DFT results

We ran r²SCAN on Y3Rh2Sn3 [P-62m, #189] and found that its λ_dip (reflectance) is 470 nm and its reflectance at the local minimum of the reflection spectrum is 45 %.

We ran r²SCAN on HfTi2InN [P4/mmm, #123] and found that its Drude plasma frequency is 1.76 eV, its RMS Fermi velocity is 2.04 ×10⁵ m/s, its electrical resistivity times electron MFP is 34.9 ×10⁻¹⁶ Ω m², its minimum plasma frequency is 1.75 eV, its maximum plasma frequency is 1.78 eV and its ρλ product along the best axis is 34.7 ×10⁻¹⁶ Ω m².

We ran r²SCAN on BaAg4In2 [I4/mcm, #140] and found that its electronic density of states at the Fermi level N(EF) is 0.46 per eV per atom.

We ran r²SCAN on Sr3Ir2In3 [Cmcm, #63] and found that its G-modulus is 18.3 GPa, its Young's modulus of elasticity is 49.2 GPa, its Poisson ratio is 0.34, its density ρ is 7.55 g/cm3, its bulk modulus (K) is 50.4 GPa and its elastic anisotropy index Aᵁ is 0.41.

We ran r²SCAN on CsBaPdO3 [C2/m, #12] and found that its me* is 4.30 m0.

When BiMn(AsO4)2 [I-4m2] is calculated with r2SCAN+U, the single-crystal elastic constant C11 is 165 GPa, the single-crystal elastic constant C12 is 67.4 GPa, the single-crystal elastic constant C13 is 90.9 GPa, the single-crystal elastic constant C33 is 286 GPa, the single-crystal elastic constant C44 is 51.8 GPa and the single-crystal elastic constant C66 is 19.0 GPa.

Measurements on AgI (phase not stated) find an electron mass of 0.53 m_e (weighted average over directions). We ran r2SCAN+rVV10 on tetragonal silver iodide and found that its ab-plane effective electron mass is 0.24 m0 and its electron effective mass along c is 0.26 m0.

When Sr2FeAuO6 [C2/m, #12] is calculated with r2SCAN+U, the formation energy per atom is -1.84 eV atom⁻¹.

We ran r2SCAN+rVV10 on K2Al2Sb3 [P21/c, #14] and found that its electron effective mass along the b axis is 0.19 m0, its conduction-band effective mass 2° off the bc-plane normal is 0.93 m0 and its effective mass of electrons at an angle of 2° to the crystallographic c axis is 7.9 m0.

We ran r²SCAN on Y3Zn4Si4 [Immm] and found that its average Bader charge of Y is 1.64 e, its average Bader charge of Zn is -0.30 e and its average Bader charge of Si is -0.94 e.

As measured, Mg3Sb2 (P-3m1) has a hole mass of 0.9 m_e (single crystal, in the basal plane, 20 K, ARPES band curvature along Gamma-K) and a hole mass of 0.16 m_e (single crystal, along c, 20 K, ARPES band curvature along Gamma-A). When Mg3Sb2 [Fdd2] is calculated with r2SCAN+rVV10, the m*h,b is 0.53 m0, the mh* (∥ a) is 0.56 m0 and the hole effective mass along c is 2.2 m0.

We ran r2SCAN+rVV10 on CsCuHfTe2Se [P21/m] and found that its closest Cu–Te contact distance is 2.61 Å, its closest Hf–Se contact distance is 2.72 Å and its closest Cs–Se contact distance is 3.55 Å.

We ran r²SCAN on YMn2CP [Cmcm, #63] and found that its reflectance at a wavelength of 450 nm is 42 %, its reflectance at a wavelength of 550 nm is 47 %, its reflectance at a wavelength of 633 nm is 48 % and its reflectance at a wavelength of 650 nm is 48 %.

When Ni3Pd13 [Amm2, #38] is calculated with r²SCAN, the nickel 3d density of states at the Fermi energy per eV per nickel atom is 0.60 and the palladium 4d density of states at the Fermi energy per eV per palladium atom is 0.82.

We ran r²SCAN on CaMg2Pt2 [I4/mmm] and found that its real dielectric function ε1(633 nm) is 3.4 and its imaginary part of the relative permittivity at 633 nm is 14.

When RbPbIO6 [P6322, #182] is calculated with r²SCAN, the G-modulus is 20.1 GPa, the Young's modulus of elasticity is 52.7 GPa, the Poisson ratio is 0.31, the density ρ is 5.29 g/cm3, the bulk modulus (K) is 34.7 GPa and the elastic anisotropy index Aᵁ is 1.9.

We ran r²SCAN on EuRuSn3 [Pm-3n] and found that its magnetic polarization J is 0.67 T and its spin polarisation P(EF) is 47 %.

We ran HSE06 on KGeNbO5 [C2/c, #15] and found that its theoretical minimum direct band gap is 4.48 eV and its theoretical fundamental gap including spin–orbit effects is 4.39 eV.

When Ba3AlO [Pm-3m] is calculated with r2SCAN+rVV10, the ratio of absorption cross-section to particle volume for a small sphere suspended in water at wavelengths of 400 to 700 nm is 29 μm²/μm³ and the ratio of absorption cross-section to particle volume for a small sphere suspended in water at wavelengths of 700 to 1350 nm is 12 μm²/μm³.

When Y6Pt5Ag [Immm, #71] is calculated with r²SCAN, the CIE L* is 72, the a* coordinate in CIELAB color space is 2, the color parameter b* is 16 and the C* value in CIELAB color space is 16.

We ran r²SCAN on ZrTi2Ni2Pd2As4 [Pm, #6] and found that its average Bader charge of Zr is 1.72 e, its average Bader charge of Ti is 1.44 e, its average Bader charge of Ni is -0.14 e, its average Bader charge of Pd is -0.44 e and its average Bader charge of As is -0.86 e.

When Ti3WB4 [Pm] is calculated with r²SCAN, the formation energy per atom is -0.87 eV atom⁻¹.

When CsKSn2O3 [R-3m] is calculated with r2SCAN+rVV10, the theoretical smallest same-k valence-to-conduction gap with SOC is 1.23 eV.

When BaTcO4 [I41/a] is calculated with r²SCAN, the average volume per atom is 16.8 A^3/atom.